## Zr₅CuSn₃ (P6₃/mcm)
GGA-PBE results
lattice parameter a: 8.672 Å
unit cell dimension c: 5.889 Å
ρ: 7.584 g/cm³
avg. NN distance rNN: 2.850 Å
mean separation ⟨d⟩ between copper and its 8 closest neighbors: 2.775 Å
experimental value: a = 8.6, c = 5.868 Å (X-ray diffraction)

## (112̄0) ordered Ga₀.₂₅Al₀.₇₅N surface (P3m1), d_slab = 4.7 Å
GGA-PBEsol results
calculated energy gap: 1.76 eV
experimental value: Ga0.25Al0.75N (alloy, wurtzite, P63mc): band gap 5.25 eV (film, 300 K, deep-UV photoluminescence)

## VW (Cmmm)
GGA-PBE results
lattice parameter a: 3.100 Å
lattice constant b: 4.447 Å
unit cell dimension c: 4.308 Å
ρ: 13.13 g/cm³
avg. NN distance rNN: 2.654 Å
shortest interatomic contact: 2.654 Å

## Ga₂AlAsSb₂ (Imm2)
MACE-MPA-0 (machine-learned potential) results
mean atomic volume: 27.6 Å³ per atom

## nickel monosilicide (NiSi) (Pmmn)
r²SCAN results
N(E) within ~0.4 eV of EF: 0.266 states/eV per atom

## (001) W₂MoSi₆ surface (C222), d_slab = 19.8 Å
GGA-PBE results
vacuum work function: 4.24 eV

## Bi₂SbAsS₄I₄ (Pm)
PBE+D3(BJ) results
remark: doubtful
harmonic mean of the directional hole effective masses: 0.882 mₑ

## (110) B2 PdCu surface, d_slab = 10.7 Å
MACE-MPA-0 (machine-learned potential) results
surface energy γ: 1.35 J/m2